Task: estimate the r²SCAN result for SnZrHfGeO8 [Pmmm] (remark: doubtful: it includes the strain energy of another functional's geometry).
Answer: mixing enthalpy with respect to Pmmm HfSn2GeO8 and Pmmm HfZr2GeO8 1.635 meV/atom

Task: estimate the SevenNet-l3i5 (machine-learned potential) result for Cr2In intermetallic [I4/mmm].
Answer: formation enthalpy 0.23 eV atom⁻¹

Task: estimate the PBEsol result for Sn on the Bi site in a sheet of BiLaO2I2 (site fraction 1/4) (remark: doubtful: it includes the strain energy of another functional's geometry).
Answer: ΔE_sub 0.53 eV

Task: estimate the HSE06 result for Pb2HfSnO6 [P4mm].
Answer: calculated band gap 3.56 eV

Task: estimate the PBEsol result for titanium silicide (TiSi) [Cmmm].
Answer: near-Fermi-level density of states (DOS, window half-width ≈ 0.2 eV) 0.563 states/eV per atom and mean Fermi speed 4.613 10⁵ m/s

Task: estimate the WC result for tungsten molybdenum nitride (WMoN2) [P63/mmc].
Answer: near-Fermi-level density of states (DOS, window half-width ≈ 0.4 eV) 0.370 states/eV per atom

Q: What does HSE06@PBE give for the (1 0 0) facet of indium gallium phosphide (In2GaP3) [Imm2] (8.0 Å thick film)?
A: The calculated lowest direct bandgap is 2.057 eV.

Task: estimate the PBEsol result for a (110) film of CoFe (about 10 Å thick, with Pd for the outermost Fe).
Answer: average distance from each atom to its closest neighbor 2.381 Å, thickness d from the bottommost to the topmost atom 8.401 Å and substituent–host NN distance in the slab 2.459 Å

Q: What does PW91 give for Ge3SSeTe (0 1 0) [Cm] (6.0 Å thick film)?
A: The surface energy σ is 0.28 J m-2.

Q: What does PBEsol give for Ta on the Sn site in lead tin titanium oxide (Pb2SnTiO6) [P4mm] (site fraction 1/4)?
A: The ΔE_sub is -3.39 eV.

Q: What does PET-MAD-S 1.6 (machine-learned potential) give for a 2D form of hafnium zirconium tin selenide (HfZr3Sn4Se16)?
A: The alloy formation energy referenced to the corresponding HfSnSe4 and ZrSnSe4 sheets is -0.266 meV/atom.

When bulk SiO2 (P42/mnm) is measured, the optical gap is 8.75 eV (single crystal, 290 K, optical absorption threshold).
Task: estimate the HSE06@PBE result for the (0 0 1) facet of stishovite (SiO2) (5.4 Å thick film).
Answer: calculated band gap 6.07 eV

Task: estimate the LDA result for the (11-20) surface of wurtzite AlP [P63mc] (9.7 Å film) (remark: doubtful: it includes the strain energy of another functional's geometry).
Answer: surface energy σ 0.99 J m-2

Task: estimate the revPBE+D3(BJ) result for MgSiO3 [C2/m].
Answer: electron effective mass m* 0.39 m_0

Q: What does LDA give for Ga2In4P3Sb3 [C2]?
A: The mean atomic volume is 26.9 Å³ per atom.

Task: estimate the PBE0@PBE result for a sheet of Li3AuH4O4 [Cm] (2 layers) (remark: doubtful).
Answer: E_vac − E_VBM 4.89 eV